Calculated properties

## WRuAl2 in Amm2, on the lattice of WRuIr2
DFT (r2SCAN) results
density of states within about 0.2 eV of the Fermi level: 0.692 states/eV per atom

## ZrPtNi4 in F-43m, cubic, at p = 5 GPa
DFT-LDA results
density of states within about 0.2 eV of the Fermi level: 0.997 states/eV per atom

## fcc Ir in Fm-3m
DFT (PBEsol) results
density of states within about 0.2 eV of the Fermi level: 0.913 states/eV per atom
mean Fermi velocity: 7.899 10⁵ m/s
Drude plasma energy (mean over directions): 10.74 eV
resistivity times mean free path, ρλ (mean over directions): 3.674 10⁻¹⁶ Ω m²
experimental value: Ir (Fm-3m): product of resistivity and mean free path = 3.8 10⁻¹⁶ Ω m² (film, 295 K, by Fuchs' model, Fuchs-Sondheimer fit of resistivity against thickness)

## AuMgCu2 in P4/mmm, on the lattice of AuAgCu2
hybrid DFT (HSE06) results
density of states within about 0.2 eV of the Fermi level: 0.267 states/eV per atom
mean Fermi velocity: 11.19 10⁵ m/s